At the PBE level, GaAlPSb (space group R3m) shows a theoretical band gap of 0.3 eV. Experiment gives VPt2 (Immm) a formation enthalpy of -111.6 kJ/mol (direct synthesis calorimetry at 1473 K). At the r2SCAN level, MoPt2-type VPt$_2$ shows a formation energy of -0.6 eV/atom. According to PET-MAD-S 1.6 (machine-learned potential), EuGe2-type barium disilicide (-4.5% biaxial strain in the (0001) plane) has an energy relative to the unstrained cell of 38.85 meV/atom and a mean in-plane stress, positive in tension of -6.220 GPa. According to r2SCAN, the hafnium tungsten nitride HfWN$_2$ (space group P-6m2, no. 187) (at 8 GPa) has a density of states within about 0.2 eV of the Fermi level of 0.214 states/eV per atom and a mean Fermi velocity of 2.893 10⁵ m/s. At the r2SCAN level, Pb$_6$SeTe$_5$ (space group P2/m, no. 10) shows a theoretical smallest direct gap of 0.879 eV. In the lab, unstrained Se (P3221) shows a volume of 27.10 Å³/atom (diffraction). According to revPBE+D3(BJ), selenium (space group P3$_1$21, no. 152) (-2.4% biaxial strain in the (0001) plane) has a volume of 22 Å³/atom. At the PBEsol level, the zirconium tantalum carbide ZrTa$_2$C$_3$ (space group P-3m1, no. 164) shows a volume of 11 Å³/atom. According to MEAM (force field), Co$_3$Cu$_2$ intermetallic (space group C2/m, no. 12) (+1.6% biaxial strain in the (100) plane) has an energy relative to the unstrained cell of 3.204 meV/atom and a mean in-plane stress, positive in tension of 2.695 GPa.